DFT results

According to MS2, CsCl (space group Pm-3m) (-4.5% biaxial strain in the (110) plane, other dimensions held) has an energy relative to the unstrained cell of 25.40 meV/atom and a mean in-plane stress, positive in tension of -2.661 GPa.

According to WC, a sheet of CdI₂ (cadmium iodide) has a hole mass (harmonic mean over directions) of 0.797 m_e.

According to DFT (r2SCAN), AgS₂Ti (space group R3m) has a volume of 17.6 Å³/atom.

At the DFT-PBEsol level, AuPd₂ (space group P3̄m1) (same cell size and shape as AuAg₂) (remark: without LO-TO splitting) shows a highest zone-center phonon of 158 cm-1.

According to DFT (LDA), Ti (space group Fm-3m) has a density of states within about 0.2 eV of the Fermi level of 1.586 states/eV per atom and a mean Fermi velocity of 3.771 10⁵ m/s.

At the DFT-PBEsol level, L10 FePd (magnetic moments reversed on every other (001) plane) shows a lattice constant a of 2.694 Å, a lattice constant c of 3.631 Å, a density of 10.22 g/cm³ and a mean distance to the nearest neighbour of 2.632 Å. When FePd (L1_0, P4/mmm) is measured, a = 2.73, c = 3.73 Å (small primitive tetragonal cell).

At the PET-OMat-S (machine-learned potential) level, AuSi2Sb2 (space group C2/c) (remark: doubtful: it relaxed to a cell whose proportions differ from the given one's by over 8%; without LO-TO splitting) shows a highest zone-center phonon of 401 cm-1.

According to DFT-PBEsol, AsB₂Bi₂In (space group Cm) has a calculated band gap of 0.00 eV.

At the SevenNet-0 (machine-learned potential) level, GaAs (gallium arsenide) (+0.8% axial strain in the [110] direction) shows a volume of 23.9 Å³/atom. Experimentally, unstrained GaAs (F-43m) has a volume of 22.59 Å³/atom (diffraction).

According to DFT (LDA), CdMgO₄Zn₂ (space group P4mm) has an energy relative to the P4/mmm order of 0.912 meV/atom.

At the mBJ level, ZrO₂ (zirconia) (space group P4₂/nmc) shows an electron effective mass of 0.98 m_e.

According to DFT-PBEsol, C₇Si₆Sn (space group R3m) has a calculated band gap of 0.41 eV.

According to DFT (r2SCAN), a sheet of PbSnO2 (remark: doubtful) has an ionization potential of 6.06 eV.

According to PW91, GeNiPd (space group P4/nmm) (+3% (001) biaxial strain) has a density of states within about 0.2 eV of the Fermi level of 0.191 states/eV per atom.

According to PBE+U, Ba₃NiO₈Si₂ (space group C2/c) has a formation energy of -3.07 eV/atom.

At the DFT-PBE level, CrB-type AlHf (space group Cmcm) shows a volume of 19.1 Å³/atom.

At the DFT-PBE level, rock-salt NbC (space group Fm-3m) shows a density of states within about 0.2 eV of the Fermi level of 0.372 states/eV per atom and a mean Fermi velocity of 8.016 10⁵ m/s.

At the DFT-PBE level, Co₄Fe₂InPb (space group R3̄m) shows a volume of 13.8 Å³/atom.

At the vdW-DF-cx level, Rh₂Sb (space group Fm3̄m) shows an elastic constant C44 of 41.83 GPa, a Poisson's ratio (Hill average) of 0.372, a longitudinal speed of sound in a polycrystal of 4.756 km/s, a transverse speed of sound in a polycrystal of 2.146 km/s and an elastic Debye temperature of 273.4 K.

According to HSEsol, Hf₂O₆PbSr (space group P4/mmm) has a calculated band gap of 4.55 eV.

According to DFT (r2SCAN), Al₂As₂GaN (space group Immm) (under an applied pressure of 2 GPa) has a density of states within about 0.2 eV of the Fermi level of 0.199 states/eV per atom.

At the GFN1-xTB (tight binding) level, ordered In₀.₅Ga₁.₅O₃ (space group Cm) (under an applied pressure of 9 GPa) shows a volume of 10.8 Å³/atom.

According to DFT-PBEsol, Al₂N₃Sc (space group P3m1) ((0001)-plane biaxial strain: +2%, cell clamped out of plane) (remark: without LO-TO splitting) has a highest zone-center phonon of 736 cm-1.

According to DFT-PBE, γ′-trinickel aluminide has a magnetic moment of 0.18 μB/atom. Experiment gives Ni3Al (Pm-3m) a saturation moment per atom of 0.0563 μB (magnetization measurement).